| crystal | space group | case | functional | remark | result | measured |
|---|---|---|---|---|---|---|
| Gd2W2O9 | P-1 | at 300 K | r2SCAN meta-GGA | - | phonon thermal conductivity along the a axis 2.6 W/(m·K); lattice thermal conductivity κ_l in the b direction 2.4 W/(m·K); κ_L,c 2.1 W/(m·K) | - |
| Sb2Te3 | P-3m1, no. 164 | at 300 kelvin | r2SCAN+rVV10 | - | phonon thermal conductivity (κ_ph) 1.6 W/(m·K); phonon thermal conductivity of the isotopically pure crystal 1.6 W/(m·K); lattice contribution to the thermal conductivity with 100 nm grains 1.2 W/(m·K); lattice thermal diffusivity 1.3 mm²/s; ρc_v 1.22 MJ/(m³ K); mode-heat-capacity-weighted average anharmonic linewidth as a percentage of frequency 3.5 | Sb2Te3 (tetradymite, R-3m): thermal conductivity 2.4 W/(m K) (300 K) |
| BaNdCuO5B | P4bm, no. 100 | at 600 kelvin | r2SCAN meta-GGA | - | phonon thermal conductivity (κ_ph) 1.8 W/(m·K); phonon thermal conductivity of the isotopically pure crystal 1.8 W/(m·K); lattice contribution to the thermal conductivity with 100 nm grains 1.6 W/(m·K); lattice thermal diffusivity 0.60 mm²/s; ρc_v 2.95 MJ/(m³ K); mode-heat-capacity-weighted average anharmonic linewidth as a percentage of frequency 6.8 | - |
| ScTaSi2O8 | I-4m2 | at 600 K | r2SCAN meta-GGA | - | phonon thermal conductivity (κ_ph) 7.5 W/(m·K); phonon thermal conductivity of the isotopically pure crystal 7.5 W/(m·K); lattice contribution to the thermal conductivity with 100 nm grains 5.6 W/(m·K); lattice thermal diffusivity 2.1 mm²/s; ρc_v 3.49 MJ/(m³ K); mode-heat-capacity-weighted average anharmonic linewidth as a percentage of frequency 2.2 | - |
| Bi2TbO4Cl | P4/mmm, no. 123 | at 600 kelvin | r2SCAN meta-GGA | - | phonon thermal conductivity (κ_ph) 3.3 W/(m·K); phonon thermal conductivity of the isotopically pure crystal 3.3 W/(m·K); lattice contribution to the thermal conductivity with 100 nm grains 2.8 W/(m·K); lattice thermal diffusivity 1.4 mm²/s; ρc_v 2.36 MJ/(m³ K); mode-heat-capacity-weighted average anharmonic linewidth as a percentage of frequency 6.4 | - |
| AlBaGeH | P3m1, no. 156 | at 300 kelvin | r2SCAN meta-GGA | - | phonon thermal conductivity (κ_ph) 8.4 W/(m·K); phonon thermal conductivity of the isotopically pure crystal 9.0 W/(m·K); lattice contribution to the thermal conductivity with 100 nm grains 5.4 W/(m·K); lattice thermal diffusivity 5.8 mm²/s; ρc_v 1.45 MJ/(m³ K); mode-heat-capacity-weighted average anharmonic linewidth as a percentage of frequency 0.70 | - |
| In3BiNa4S8 | R-3m, no. 166 | at 300 kelvin | r2SCAN meta-GGA | - | phonon thermal conductivity (κ_ph) 1.7 W/(m·K); phonon thermal conductivity of the isotopically pure crystal 1.7 W/(m·K); lattice contribution to the thermal conductivity with 100 nm grains 1.3 W/(m·K); lattice thermal diffusivity 0.92 mm²/s; ρc_v 1.79 MJ/(m³ K); mode-heat-capacity-weighted average anharmonic linewidth as a percentage of frequency 4.6 | - |
| W2Li2O7 | P-1, no. 2 | at 300 kelvin | r2SCAN meta-GGA | - | phonon thermal conductivity along the a axis 6.1 W/(m·K); lattice thermal conductivity κ_l in the b direction 3.0 W/(m·K); κ_L,c 4.2 W/(m·K) | - |
| zircon-type VHoO4 | - | at 300 kelvin | r2SCAN meta-GGA | - | phonon thermal conductivity (κ_ph) 8.1 W/(m·K); phonon thermal conductivity of the isotopically pure crystal 8.1 W/(m·K); lattice contribution to the thermal conductivity with 100 nm grains 5.5 W/(m·K); lattice thermal diffusivity 3.5 mm²/s; ρc_v 2.35 MJ/(m³ K); mode-heat-capacity-weighted average anharmonic linewidth as a percentage of frequency 2.1 | - |
| VTaO4 | P21/c, no. 14 | at 600 kelvin | r2SCAN+U | - | phonon thermal conductivity along the a axis 4.4 W/(m·K); lattice thermal conductivity κ_l in the b direction 5.1 W/(m·K); κ_L,c 6.8 W/(m·K) | - |
| Ba2HI2F | P-4m2, no. 115 | at 600 kelvin | r2SCAN+rVV10 | - | phonon thermal conductivity along the a axis 1.2 W/(m·K); lattice thermal conductivity κ_l in the b direction 1.2 W/(m·K); κ_L,c 0.68 W/(m·K) | - |
| TaOBr2Cl | C2/m, no. 12 | at 300 kelvin | r2SCAN+rVV10 | - | phonon thermal conductivity along the a axis 0.62 W/(m·K); lattice thermal conductivity κ_l in the b direction 7.2 W/(m·K); κ_L,c 0.55 W/(m·K) | - |
| PbS | Pnma, no. 62 | at 300 kelvin | r2SCAN+rVV10 | - | phonon thermal conductivity along the a axis 0.84 W/(m·K); lattice thermal conductivity κ_l in the b direction 2.3 W/(m·K); κ_L,c 2.2 W/(m·K) | PbS (Fm-3m): thermal conductivity 2.3 W/(m K) (polycrystal, 295 K, laser flash); PbS (galena, Fm-3m): thermal conductivity 2.3 W/(m K) |
| β-MoB | Cmcm, no. 63 | at 600 kelvin | r2SCAN meta-GGA | metallic, and in good metals electrons carry most of the heat; by r2SCAN, their part is 58 W/(m K) at 300 K; the lattice part leaves out scattering by electrons, so may be too high | phonon thermal conductivity (κ_ph) 22 W/(m·K); phonon thermal conductivity of the isotopically pure crystal 33 W/(m·K); lattice contribution to the thermal conductivity with 100 nm grains 15 W/(m·K); lattice thermal diffusivity 5.8 mm²/s; ρc_v 3.69 MJ/(m³ K); mode-heat-capacity-weighted average anharmonic linewidth as a percentage of frequency 0.91 | - |
| InNaS2 | R-3m, no. 166 | at 300 kelvin | r2SCAN meta-GGA | - | phonon thermal conductivity (κ_ph) 2.9 W/(m·K); phonon thermal conductivity of the isotopically pure crystal 2.9 W/(m·K); lattice contribution to the thermal conductivity with 100 nm grains 2.2 W/(m·K); lattice thermal diffusivity 1.6 mm²/s; ρc_v 1.84 MJ/(m³ K); mode-heat-capacity-weighted average anharmonic linewidth as a percentage of frequency 3.7 | - |
| SnVS3 | Pnma | at 300 K | r2SCAN+rVV10 | metallic, and in good metals electrons carry most of the heat; the lattice part leaves out scattering by electrons, so may be too high | phonon thermal conductivity (κ_ph) 1.1 W/(m·K); phonon thermal conductivity of the isotopically pure crystal 1.1 W/(m·K); lattice contribution to the thermal conductivity with 100 nm grains 0.93 W/(m·K); lattice thermal diffusivity 0.60 mm²/s; ρc_v 1.89 MJ/(m³ K); mode-heat-capacity-weighted average anharmonic linewidth as a percentage of frequency 4.5 | - |